Ho2Mn2O7 [No. 227] / r2SCAN+U (remark: 4f moments left out) / maximum local magnetic moment 2.70 μB / J_s 0.58 T / energy of the lowest non-ferromagnetic order relative to the ferromagnetic state 5 meV per magnetic atom; vs experiment: saturation moment per atom = 1.127 μB (powder, SQUID saturation magnetisation at 5 K)
Ti7Pt2C6 [P-3m1] / r²SCAN (remark: with spin-orbit coupling) / ΔE vs. competing phases 54 meV/atom
AlBCaO4 [No. 62] / PBE0 / net spin moment 0.00 μB per atom
K4PbI6 [R-3c] / r2SCAN+rVV10 / theoretical density 4.01 g/cm^3 / ΔE vs. competing phases 17 meV/atom / cohesive energy 2.83 eV per atom
Cu4O8Ti3(10-11) surface [No. 166] / r²SCAN (remark: may be polar) / surface energy per unit area 0.92 J m⁻²
AlLiRh2(110) surface [No. 225] / r²SCAN / surface energy per unit area 1.93 J m⁻²
SnZr3 [No. 63] / r²SCAN / calculated electronic band gap 0.00 eV; vs experiment: SnZr3 (A15, Pm-3n): band gap = 0 eV (a metal, no gap)
Cu3O8Ta2 [No. 2] / r2SCAN+U+rVV10 / volume per atom 11.3 Å^3/atom
Ba8HgO32Sr7 [No. 1] / HSE06 / calculated electronic band gap 3.38 eV
MgCdPN3 [Pna21], (010) surface / r²SCAN / surface energy per unit area 1.32 J m⁻²
Cs2CuInBi2 [Ibam] / PBEsol / ΔE_f -0.20 eV per atom
La5Al3Ti3O18 [C2/m], (10-1) surface / r²SCAN (remark: may be polar) / surface energy per unit area 1.51 J m⁻²